Formula  Space group  Case  Theory  Remark  Result  experiment
NiPt2TiSi4  #6  -  r2SCAN meta-GGA  -  electronic density of states near the Fermi level (within about 0.2 eV) 0.526 states/eV per atom  -
ordered Sn0.25Ge0.75  #164  +4.5% biaxial strain in (0001), no Poisson relaxation  GFN1-xTB (tight binding)  without LO-TO splitting  top zone-centre optical mode 220 cm-1  -
rubidium trifluorocadmate  #221  -0.75% isotropic strain within the (110) plane  DFT (PBE)  -  static dielectric constant 15.2  -
alpha-Ga2O3  R-3c  +1% biaxial strain in the (0001) plane  PBE+D3(BJ)  -  average electron effective mass 0.20 m_e  Ga2O3 (alpha (corundum, rhombohedral), R-3c): electron mass = 0.297 m_e (film, in the basal plane, infrared ellipsometry)
zirconium orthogermanate  #88  -  GW (G0W0 from PBE)  -  calculated lowest direct band-gap energy E_dir 5.916 eV  -
ZnBC  P-6m2  -  DFT (PBEsol)  doubtful  mean carrier speed at the Fermi energy 8.591 10⁵ m/s  -
ordered Sc0.5Al0.5N  #8  +1.5% [001] uniaxial strain  LAK  -  average electron effective mass 1.25 m_e  -
InCuAu  #156  -  MACE-MPA-0 (machine-learned potential)  -  atomic volume 18.1 Å³/atom  -
full-Heusler SnMnNi2  -  -  DFT (PBEsol)  -  a 5.962 Å; density 9.121 g/cm^3; mean nearest-neighbour (NN) spacing 2.582 Å  a = 6.053 Å (L21, 298 K)
PbSnNa2I6  #83  -  DFT (PBE)  -  harmonic mean of the directional hole effective masses 0.172 m_e  -
ZrSi7C8  #156  -  GFN1-xTB (tight binding)  -  atomic volume 12.0 Å³/atom  -
WMoSe4  P-3m1  -1% uniaxial strain along [11-20]  DFT-LDA  -  calculated band gap Eg 0.74 eV  Mo0.5W0.5Se2 (monolayer, P63/mmc): optical gap = 1.57 eV (monolayer, 300 K, photoluminescence)
SiTi  #225  -1% isotropic strain within the (001) plane  DFT (PBE)  -  atomic volume 16.3 Å³/atom  -
ZrSiGe2  #115  -  DFT (PBEsol)  -  atomic volume 24.5 Å³/atom  -
Sr2ZrPbO6  Fm-3m  -  DFT (PBE)  -  average electron effective mass 0.37 m_e  -
NbTaLi2O6  #5  -3% isotropic strain within the (001) plane  DFT (PBE)  -  average electron effective mass 1.34 m_e  -
Ga7PSb6  #160  -  r²SCAN+SOC  -  electronic density of states near the Fermi level (within about 0.4 eV) 0.031 states/eV per atom  -
ordered Ta0.2Nb0.8C  #12  -  DFT (PBE)  -  electronic density of states near the Fermi level (within about 0.2 eV) 0.347 states/eV per atom  -
IrNbS4  -  sheet  DFT (PBE)  -  mean nearest-neighbour (NN) spacing 2.422 Å; vertical distance between the top and bottom atoms 3.068 Å; a 3.455 Å; lattice parameter b 5.418 Å; mean bond length between the Ir site and its 6 nearest neighbours 2.420 Å  -
CsLiNb2O6  R3m  -  MACE-MPA-0 (machine-learned potential)  -  softest optical mode frequency at q = 0 (negative if unstable) 101.5 cm-1  -
ZrHf2S6  -  freestanding sheet, +2% equibiaxial in-plane strain  SCAN  -  ionization energy 6.82 eV  -
Zn5HgS4Se2  #8  +1.5% biaxial strain in (001), no Poisson relaxation  Stillinger-Weber (force field)  -  E_strained − E_unstrained 5.313 meV per atom; average in-plane stress (tensile positive) 2.552 GPa  -
titanium(IV) oxide  #180  -  DFT (PBE)  doubtful  harmonic mean of the directional hole effective masses 1.657 m_e  TiO2 (anatase, I41/amd): hole mass = 0.8 m_e
ordered InP0.5As0.5  #160  -  r²SCAN+D3(BJ)  -  bulk modulus 65 GPa  -
Ge3Si3N8  R3  +0.8% biaxial strain in the (0001) plane  PET-MAD-S 1.6 (machine-learned potential)  -  atomic volume 10.5 Å³/atom  -
TlScSe2  R-3m  -  r2SCAN meta-GGA  -  atomic volume 26.2 Å³/atom  -
TiHfSr2O6  #87  +0.75% isotropic strain within the (001) plane  DFT (PBE)  -  E_strained − E_unstrained 1.102 meV per atom; average in-plane stress (tensile positive) 2.098 GPa  -
hafnium germanate  #65  -  HSE06 hybrid DFT  -  calculated lowest direct band-gap energy E_dir 3.158 eV  -
SnMg2GeN4  #7  +1% [001] uniaxial strain  DFT (PBEsol)  -  atomic volume 12.9 Å³/atom  -
tantalum(V) oxide  #65  -1.5% [001] uniaxial strain  DFT (PBE)  -  atomic volume 13.8 Å³/atom  unstrained Ta2O5 (Pmmm): volume = 12.73 Å³/atom (diffraction)
cubic SbK3  Fm-3m  -  DFT (PBE)  -  atomic volume 38.4 Å³/atom  volume = 38.29 Å³/atom (diffraction)
GeSe  -  sheet, +2.25% uniaxial strain along a shortest lattice vector  DFT (PBEsol)  -  E_vac − E_CBM 3.60 eV  -